DFT results

With r²SCAN, we obtain for Bi₂CaBr₂ (space group P-3m1, no. 164) a formation enthalpy of -1.35 eV atom⁻¹.
Calculations on RbGeCl₃ (space group P2₁/m, no. 11) with rev-vdW-DF2 yield a formation enthalpy of -1.48 eV atom⁻¹.
Calculations on PbS (space group P6₃/mmc, no. 194) with HSE yield a formation enthalpy of -0.50 eV atom⁻¹. Measurements on PbS (Fm-3m) find a formation enthalpy of -100.4 kJ/mol (298 K).
Calculations on tetragonal SiS2 (space group I-42d) with GGA-PBEsol yield a formation enthalpy of -0.65 eV atom⁻¹. In the lab, SiS2 (Ibam) shows a formation enthalpy of -250.6 kJ/mol, or -0.8658 eV/atom (298 K).
With r2SCAN+D4, we obtain for TiNbS6 (space group Cm) a formation enthalpy of -1.06 eV atom⁻¹.
Calculations on Al₃CuNi (space group P3m1, no. 156) with r²SCAN yield a formation enthalpy of -0.46 eV atom⁻¹.
With r²SCAN, we obtain for NaAlC₂O₆ (space group R-3, no. 148) a formation enthalpy of -2.09 eV atom⁻¹.
Calculations on CuZn2GaS4 (space group Pmn21) with r²SCAN yield a formation enthalpy of -0.84 eV atom⁻¹.
Calculations on Zn2As2O7 (space group C2/m) with HSE yield a formation enthalpy of -1.39 eV atom⁻¹.
Calculations on YLi₃F₆ (space group Pmn2₁, no. 31) with r²SCAN yield a formation enthalpy of -3.64 eV atom⁻¹.
With r2SCAN+rVV10, we obtain for CaTlBr₃ (space group Cmcm, no. 63) a formation enthalpy of -1.78 eV atom⁻¹.
With r2SCAN+rVV10, we obtain for ThTe₅ (space group Cmcm, no. 63) a formation enthalpy of -0.66 eV atom⁻¹.
Calculations on SrHf3P4 (space group R-3m) with r²SCAN yield a formation enthalpy of -1.39 eV atom⁻¹.
Calculations on SnF2 (space group P-421m) with r²SCAN yield a formation enthalpy of -2.39 eV atom⁻¹. In the lab, SnF2 (C2/c) shows a formation enthalpy of -672.1 kJ/mol (at 298 K, by solution calorimetry).
With r²SCAN, we obtain for Zr₂NH (space group P3m1, no. 156) a formation enthalpy of -1.29 eV atom⁻¹.
With r²SCAN, we obtain for Fe3Pd (space group Fm-3m) a formation enthalpy of 0.01 eV atom⁻¹.
With r2SCAN+rVV10, we obtain for VNaO₃ (space group R3c, no. 161) a formation enthalpy of -2.48 eV atom⁻¹. Experiment gives VNaO3 (monoclinic, C2/c) a formation enthalpy of -1145 kJ/mol (298 K).
Calculations on LiB₅C (space group P2₁2₁2₁, no. 19) with r2SCAN+rVV10 yield a formation enthalpy of -0.10 eV atom⁻¹.
With r2SCAN+rVV10, we obtain for CaNaI₃ (space group Pnma, no. 62) a formation enthalpy of -1.66 eV atom⁻¹.
With r²SCAN, we obtain for Zr6CoBi2 (space group P-62m) a formation enthalpy of -0.40 eV atom⁻¹.
With r2SCAN+rVV10, we obtain for Al₃Tc₂ (space group P-3m1, no. 164) a formation enthalpy of -0.15 eV atom⁻¹.
Calculations on cubic CdO2 (space group Pa-3) with r²SCAN yield a formation enthalpy of -0.67 eV atom⁻¹.
Calculations on CeNF (space group P4/nmm, no. 129) with r2SCAN+rVV10 yield a formation enthalpy of -2.88 eV atom⁻¹.
Calculations on AlBaRbF₆ (space group P3m1, no. 156) with r²SCAN yield a formation enthalpy of -3.86 eV atom⁻¹.